Computed values

[PBEsol] rutile iridium oxide, uniaxially strained by -3% along [110], zero transverse strain: calculated bandgap = 0.00 eV [expt.: unstrained IrO2 (rutile, P42/mnm): band gap 0 eV (metallic, no gap)]
[SevenNet-0 (machine-learned potential)] silica (P6222, No. 180), (0001) biaxial strain, ε = +1.2%: V/N = 14.1 Å³/atom [expt.: unstrained SiO2 (P6222): volume 13.23 Å³/atom (diffraction)]
[LDA] Mn2As (P4/nmm), spins alternating (110) planes: mean density of states in a window of roughly ±0.2 eV centred on E_F = 0.613 states/eV per atom, spin polarization ratio near the Fermi energy = 35.89 %, largest atomic spin magnetic moment = 3.371 Bohr magnetons [expt.: Mn2As (P4/nmm): ordered moment 3.5 μB (for Mn, neutron powder diffraction)]
[PBE] fluorite-type PtIn2: volumetric mass density = 10.38 g/cm3, ⟨d_NN⟩ = 2.805 angstrom, a = 6.477 angstrom, average nearest-neighbor distance at the 4-coordinate In site = 2.805 angstrom [expt.: density 10.94 g/cm³ (damiaoite), a = 6.364 Å (diffraction)]
[r²SCAN] Ca4CI4 (I4/mmm, No. 139) (remark: doubtful: it includes the strain energy of another functional's geometry): formation energy from the elements = -1.18 eV per atom
[PBE0] cubic barium stannate, relaxed from Pm-3m: calculated direct gap E_g,dir = 3.699 eV [expt.: smallest direct gap 3.57 eV (cubic perovskite, single crystal, 300 K, STEM-EELS)]
[PBE] Cd3SiO (Pm-3m, No. 221): formation energy from the elements = 0.08 eV per atom
[rVV10] Au8WSSe6 (P3m1, No. 156), in the In8WSSe6 lattice: calculated bandgap = 0.00 eV
[PBE+D3(BJ)] Ga4TeSeS2 (P3m1), +2% uniaxial strain along [1-100]: lowest zone-center optical phonon frequency (negative if imaginary) = 22.80 cm⁻¹
[PBEsol] thallium tetrafluoroaluminate (I4/mcm, No. 140), (110) biaxial strain, ε = +0.75%: calculated bandgap = 4.07 eV
[PET-OMat-S (machine-learned potential)] Na2NiF6 (Fm-3m, No. 225): bulk modulus B = 29 GPa
[PBE] PtNi3Pd2Si2 (Pm, No. 6): average nearest-neighbor distance at the 8-coordinate Pd site = 2.618 angstrom